## tetragonal Al$_{2}$Se$_{5}$ in I4/m, (001)-plane biaxial strain: +1%, cell clamped out of plane
DFT (r2SCAN) results
strain energy: 0.653 meV per atom
average in-plane stress (tensile positive): 0.403 GPa

## orthorhombic Cs$_{4}$AuBr$_{3}$ in Cmmm
r2SCAN+D4 results
volume: 48.1 Å³/atom

## tetragonal Mg$_{3}$Zn$_{3}$Y$_{4}$Mn$_{2}$ in I4/mmm
PBEsol+SOC results
net magnetic moment μ: 0.54 μ_B/atom

## LiCd2GaS4 in I-42m
DFT (LDA) results
formation energy from the elements: -0.90 eV per atom

## rhombohedral Ba$_{2}$NiLi in R3m
DFT (LDA) results
density of states N(E) averaged over approximately E$_{F}$ ± 0.2 eV: 1.009 states/eV per atom
average Fermi velocity: 2.412 10⁵ m/s

## rhombohedral GeBi$_{2}$SeTe$_{3}$ in R3m
HISS results
computed E$_{g}$: 0.33 eV

## monoclinic Ca$_{3}$Al$_{2}$As$_{4}$ in C2/c, -2.4% (010) biaxial strain
DFT (PBEsol) results
lowest q = 0 optical phonon frequency ν$_{opt}$ (minus sign if imaginary): 77.60 cm-1

## orthorhombic K$_{2}$MgTe$_{2}$ in Ibam, at the lattice parameters of K$_{2}$CdTe$_{2}$
DFT (r2SCAN) results
total (electronic + ionic) dielectric constant: 8.1

## orthorhombic Hf$_{2}$TiRu$_{3}$Fe$_{3}$Pb$_{3}$ in Imm2
DFT (r2SCAN) results
D$_{calc}$: 13.04 g/cm^3
avg. NN distance r$_{NN}$: 2.718 Å
cell length a: 4.481 Å
b-axis lattice constant: 13.44 Å
unit-cell edge length c: 6.336 Å
average distance from the Pb site to the atoms in its nearest-neighbour shell: 2.886 Å

## triclinic MgCd$_{3}$Hg$_{2}$Se$_{2}$Te$_{4}$ in P1
DFT (PBEsol) results
remark: doubtful: it relaxed to a cell whose proportions differ from the given one's by over 8%
polycrystalline P-wave velocity: 3.163 km/s
isotropic aggregate V$_{S}$: 1.503 km/s
Debye temperature Θ$_{D}$ from the average sound velocity: 158.7 K

## AlB4N5 in R3m
DFT (r2SCAN) results
lowest q = 0 optical phonon frequency ν$_{opt}$ (minus sign if imaginary): 183.8 cm-1
isotropic average of the lattice thermal conductivity tensor at 300 K: 193.6 W/m·K
300 K lattice thermal conductivity (LTC) transverse to the c axis: 250.9 W/m·K
isotopically pure lattice thermal conductivity κ$_{pure}$ at 300 K, averaged over x, y and z: 236.0 W/m·K

## tetragonal SrScNiAs$_{2}$ in I$\bar{4}$m2
PET-OMat-S (machine-learned potential) results
elastic stiffness c44: 22.57 GPa
Poisson's ratio (Hill): 0.320
polycrystalline P-wave velocity: 3.981 km/s
isotropic aggregate V$_{S}$: 2.050 km/s
Debye temperature Θ$_{D}$ from the average sound velocity: 245.2 K

## monoclinic Hg$_{2}$Sn$_{2}$BiAs$_{3}$ in C2
PET-OMAD-S (machine-learned potential) results
B$_{0}$: 33 GPa

## Mg2Pb3 in R-3m
hybrid DFT (HSE06) results
remark: without LO-TO splitting
top zone-centre optical mode: 215 cm-1

## InGa3P3Sb in R3m, +0.5% biaxial strain in the (0001) plane
r2SCAN+SOC results
strain energy: 0.570 meV per atom
average in-plane stress (tensile positive): 0.764 GPa

## BaNiSn2 in R-3m
DFT (r2SCAN) results
remark: without LO-TO splitting
top zone-centre optical mode: 179 cm-1

## hexagonal Pt$_{3}$Pd$_{3}$GeSi$_{2}$ in P$\bar{6}$2m
DFT (PBEsol) results
volume: 14.5 Å³/atom

## TiCo3Ga4 in P4/mmm, on the lattice of MnCo3Ga4
DFT (PBEsol) results
lowest q = 0 optical phonon frequency ν$_{opt}$ (minus sign if imaginary): 101.5 cm-1

## YHfPt4Al2 in P-6m2
PET-OMat-S (machine-learned potential) results
volume: 18.1 Å³/atom

## tetragonal Co$_{3}$NiGa$_{4}$Ge$_{4}$ in I$\bar{4}$2m
DFT (PBEsol) results
remark: not the ground state
B$_{0}$: 132 GPa

## monoclinic CuTi$_{2}$Sb$_{2}$P in Cm
r2SCAN+SOC results
density of states N(E) averaged over approximately E$_{F}$ ± 0.4 eV: 0.600 states/eV per atom
mixing enthalpy with respect to P$\bar{4}$m2 CuTi$_{2}$Sb$_{3}$ and P$\bar{4}$m2 CuTi$_{2}$P$_{3}$: 88.07 meV per atom

## triclinic Sr$_{2}$Al$_{2}$Si$_{2}$P$_{5}$N in P1
DFT (PBEsol) results
remark: doubtful: the cell and its end members may not have kept one structure
mixing enthalpy with respect to P21 SrAlSiN$_{3}$ and P21 SrAlSiP$_{3}$: 23.83 meV per atom

## rhombohedral Y$_{2}$In$_{2}$GaN$_{5}$ in R$\bar{3}$m
LDA (VWN) results
hole effective mass m$_{h}$* harmonically averaged over directions: 0.660 m_0

## orthorhombic VMo$_{5}$ in Cmmm
PET-OMAD-S (machine-learned potential) results
formation energy from the elements: -0.07 eV per atom

## monoclinic K$_{2}$SnSeTe in P2$_{1}$/m
DSH+SOC results
computed E$_{g}$: 1.56 eV

## orthorhombic Al$_{2}$B$_{3}$N$_{4}$As in Imm2
DFT (PBEsol) results
B$_{0}$: 225 GPa

## ScNbO4 in C2/m
DFT (r2SCAN) results
computed minimum direct band gap: 4.208 eV
measured: ScNbO4 (monoclinic wolframite-type, P2/c): band gap = 4.8 eV (powder, UV-vis diffuse reflectance)

## Sr2ThLi2Se5 in C2/m
SevenNet-l3i5 (machine-learned potential) results
formation energy from the elements: -1.73 eV per atom

## orthorhombic CoCuAl$_{2}$ in Cmme, at the lattice parameters of IrCuAl$_{2}$
PBEsol+DMFT results
maximum long-time d-shell magnetic moment in the paramagnetic phase: 0.061 μB
largest equal-time local magnetic moment of any d shell: 1.357 μB
quasiparticle mass enhancement factor m*/m$_{b}$: 1.255

## monoclinic Sn$_{4}$S$_{5}$Se$_{3}$ in Pm
rVV10 results
remark: doubtful
hole effective mass m$_{h}$* harmonically averaged over directions: 0.609 m_0

## tetragonal LaCu$_{2}$GeSi in I4mm
PET-OMat-S (machine-learned potential) results
G$_{H}$: 60.75 GPa
Young's modulus E in the Hill approximation: 151.4 GPa
elastic stiffness c11: 182.7 GPa
elastic stiffness c12: 44.64 GPa
elastic stiffness c13: 70.47 GPa
elastic stiffness c33: 157.6 GPa

## orthorhombic BaCa$_{2}$S$_{3}$ in Immm
DFT (r2SCAN) results
CBM effective mass: 0.50 m_0